At the LDA level, TiGe2O6 [C2, monoclinic] (remark: doubtful: it includes the strain energy of another functional's geometry) shows an enthalpy of formation of -2.30 eV per atom. According to r²SCAN, the (110) ScTaMnCo surface [P4mm, tetragonal] (4.3 Å slab) (remark: doubtful) has a surface energy σ of 2.28 J/m². At the PBE+D3(BJ) level, I_Te in Te-I (on 1 of 27 sublattice sites) (remark: doubtful) shows a substitutional energy of -0.05 eV. According to PBE, a (110) film of ZrS (about 8 Å thick, with O for the outermost S) has a density of electronic states g(E) within roughly 0.2 eV on either side of the Fermi level of 0.948 states/eV per atom. At the PBE+D3(BJ) level, ZnCd3Cl6Br2 [P3m1, trigonal] shows a cell volume per atom of 25.1 Å^3/atom. At the rev-vdW-DF2 level, a freestanding sheet of PbSe [Cmcm, orthorhombic] (4 monolayers) shows a valence band maximum below the vacuum level of 4.63 eV. At the PBE+D3(BJ) level, Sb_Ge in rutile GeO2 (on 1 of 8 sublattice sites) (remark: doubtful: it includes the strain energy of another functional's geometry) shows a substitutional energy of 1.85 eV. According to r²SCAN, the (010) RuIrO4 surface [Cmmm, orthorhombic] (6.3 Å slab) has an average nearest-neighbor distance of 1.939 Å, a film thickness t from the outermost nuclear positions of 5.741 Å and a shortest interatomic distance d_min of 1.874 Å. According to PBE0, Pb2HfTiO6 [P4/mmm, tetragonal] has a computed energy band gap of 4.29 eV. According to PBEsol, the (11-20) surface of V2CO [R-3m] (8.8 Å film) has a work function φ of 4.01 eV. According to r2SCAN+rVV10, a freestanding sheet of NbS2 [R-3m, rhombohedral] (4 monolayers) has a work function φ of 5.45 eV. According to PBE+D3(BJ), MgZnSi2O6 [R3, rhombohedral] has a computed largest energy gap near the Fermi level of 4.348 eV and a computed energy gap between occupied and unoccupied states of 4.348 eV. According to PBE+D3(BJ), Zr_Nb in SbNbS4 [P3m1, trigonal] (on 1 of 4 sublattice sites) has an a of 3.534 Å, a lattice constant c of 11.71 Å, a mean dopant–neighbour distance over the 6 closest atoms of 2.565 Å and a relative change in volume per atom of 1.909 %. At the HSE06@PBE level, the (11-20) surface of K2PtC2 [P-3m1] (7.6 Å film) shows an EA of 2.21 eV. At the r²SCAN level, the (010) CoAgSn2 surface [Pmn21, orthorhombic] (13.8 Å slab) (remark: doubtful: it includes the strain energy of another functional's geometry) shows a surface energy σ of 0.66 J/m². At the PBE level, Al_In^× in InAlO3 [R3c, rhombohedral] (40 atoms/cell) shows an average displacement of first-nearest-neighbor atoms away from the defect site of -0.165 Å and a largest atomic shift in the host crystal of 0.232 Å. At the PBEsol level, a (11-20) thin film of ThCd2 (film thickness ~8 Å) shows a work function φ of 4.03 eV. At the rev-vdW-DF2 level, a neutral Nb-on-W antisite in NbWTe4 [P-6m2] (24-atom cell, from the pure elements) shows a formation energy E_f of -1.20 eV. According to LDA, a freestanding sheet of HfPtS2Se2 [Pm, monoclinic] (1-layer) (remark: doubtful) has a valence band maximum below the vacuum level of 5.51 eV. According to PBE, S_Se^× in a sheet of Ga2SeS (32 atoms/cell) has a height difference Δz between the highest and lowest atoms of 4.937 Å, an average displacement of first-nearest-neighbor atoms away from the defect site of -0.028 Å and a largest atomic shift in the host crystal of 0.040 Å. According to PBE+D3, AgLiS [F-43m, cubic] has a bulk modulus of 58 GPa. According to r2SCAN+D3(BJ), S_N (site 4 of 4) in AlGa3N4 [P3m1, trigonal] (on 1 of 16 sublattice sites) has a substitutional energy of 2.90 eV. According to MACE-MPA-0 (machine-learned potential), B3NP2 [Imm2, orthorhombic] has a cell volume per atom of 10.1 Å^3/atom. At the AM05 level, C_N (site 1 of 8) in Ge5HfN8 [Pm, monoclinic] (on 1 of 16 sublattice sites) shows a net spin magnetization integrated over the cell of 1 Bohr magnetons and a largest local spin magnetic moment μ_spin of 0.384 Bohr magnetons. At the PBEsol level, the (110) surface of β-HgS [F-43m] (8.3 Å film) shows a valence band maximum below the vacuum level of 5.54 eV. In experiments on HgS (phase not stated), the ionisation energy is 5.9 eV (photoelectric threshold). According to PET-OMat-S (machine-learned potential), Al2InAs3 [Cmc21, orthorhombic] has a cell volume per atom of 25.3 Å^3/atom. At the LDA level, Ni4SiGeO8 [F-43m, cubic] (remark: doubtful) shows a magnetic moment per atom of 0.57 μ_B/atom. According to HSEsol, the (010) In3GaN4 surface [Cm, monoclinic] (3.4 Å slab) has an EA of 3.94 eV. According to PBEsol, Mg2CdZnS2O2 [Pm, monoclinic] (remark: doubtful) has a one-third of the trace of the high-frequency dielectric tensor of 5.017 and a mean long-wavelength refractive index of 2.240. At the HSE06 level, the (001) scheelite-type ZrSiO4 surface (10.6 Å slab) shows a computed energy band gap of 5.67 eV. In the lab, bulk ZrSiO4 (I41/amd) shows a band gap of 7.1 eV (estimate from synchrotron-excited luminescence spectra). At the PET-OMat-S (machine-learned potential) level, Te_Se (next to 3 Cd and 1 Zn) in CdZnSe2 [P3m1, trigonal] (on 1 of 16 sublattice sites) shows a substitutional energy of 0.65 eV. At the r2SCAN+rVV10 level, HfZrSi2Se2 [P4mm, tetragonal] shows a computed energy band gap of 0.00 eV.